DyCo(CN)6·4H2O (Cmcm): calculated and measured properties

Volume: calculated: r2SCAN+rVV10 11.6 Å³/atom | measured: 12.08 Å³/atom (300 K, diffraction)